Computed values

tetragonal SiO2 (I4/m)
functional: DSH
calculated band gap: 10.94 eV
expt.: SiO2 (phase not stated): band gap 9.0 eV (300 K)

tetragonal GaMoO4F (P4/nmm), at 12 GPa
functional: r2SCAN+D3(BJ)-ATM
calculated band gap: 3.48 eV

BaNiGe (Pnma)
functional: HSE06
calculated band gap: 0.00 eV

orthorhombic Li3Nb2VCo3Al3 (Imm2)
functional: r2SCAN
calculated band gap: 0.54 eV

rhombohedral CsKH2 (R3m), on the lattice of RbKH2
functional: DD-r2SCANH
calculated band gap: 5.20 eV

orthorhombic CdHgSTe (Pmm2)
functional: HSE06
calculated band gap: 0.31 eV

Ba2Zn2Al (C2/m)
functional: HSE06
calculated band gap: 0.00 eV

trigonal Ca3Se2Te (P-3m1), at 1 GPa
functional: r2SCAN
calculated band gap: 1.88 eV

rhombohedral In3Al2P3As2 (R3m), at 6 GPa
functional: PBE0
calculated band gap: 2.15 eV

monoclinic Sb2SSe2 (C2/m)
functional: HSE06+D3(BJ)
remark: doubtful: the gap is so narrow that the bands may be crossed or inverted
calculated band gap: 0.02 eV
expt.: Sb2SSe2 (alloy, Pnma): band gap 1.25 eV (nanostructure, optical absorption)

monoclinic NiAu2F8 (C2/m)
functional: DSH
calculated band gap: 5.14 eV

CaGa2Si2 (P-3m1), on the lattice of LaGa2Si2
functional: MS-B86bl
calculated band gap: 0.00 eV

tetragonal Pt5GaP (P4/mmm), on the lattice of Pt5SnP
functional: vdW-DF3-opt1
calculated band gap: 0.00 eV

Li2BaSiO4 (I-42m)
functional: HSE06
calculated band gap: 6.38 eV

monoclinic Cs2HgGeS4 (C2)
functional: HSE06
calculated band gap: 3.12 eV

trigonal Fe7Al2 (P-3m1), +2.4% biaxial strain in the (0001) plane
functional: PBEsol+DMFT
calculated band gap: 0.00 eV

tetragonal Fe2AgAl3 (P4/mmm)
functional: PBEsol+DMFT
calculated band gap: 0.00 eV

tetragonal NaIn2SbTe2 (I-4m2)
functional: CAM-B3LYP
calculated band gap: 3.24 eV

CsLaSe2O8 (P-3m1), on the lattice of CsLaS2O8
functional: HSE06
calculated band gap: 6.33 eV

cubic NaSrZnBi (F-43m)
functional: HSE06
calculated band gap: 0.41 eV

tetragonal Ga3B4P7 (I-4m2), at 6 GPa
functional: r2SCAN
calculated band gap: 0.52 eV

CdZn3Te2S2 (Amm2)
functional: r2SCAN
calculated band gap: 1.01 eV

orthorhombic TiMoPtNi (Pmmm)
functional: HSE06
calculated band gap: 0.00 eV

CuZnBi (Cmcm)
functional: rVV10
calculated band gap: 0.00 eV

cubic InNiBi (F-43m)
functional: BLYP
calculated band gap: 0.00 eV

tetragonal Rb2MgSiO4 (I-42m)
functional: DD-RSH-CAM
calculated band gap: 7.81 eV

tetragonal CdIn2SiN4 (I-42m)
functional: HSE06
calculated band gap: 1.55 eV

trigonal Ga3AlN3As (P3m1)
functional: optB88-vdW
calculated band gap: 0.00 eV

InAl2SbAs2 (Immm)
functional: LDA
calculated band gap: 0.00 eV

Nb2Zn (I4/mcm)
functional: BEEF-vdW
calculated band gap: 0.00 eV

tetragonal Rh2AgCu3 (P4/mmm), on the lattice of Rh2AgZn3
functional: PBEsol
calculated band gap: 0.00 eV

FrOsF6 (R-3m), +2% biaxial strain in the (10-10) plane, other dimensions held
functional: HSE06
calculated band gap: 3.74 eV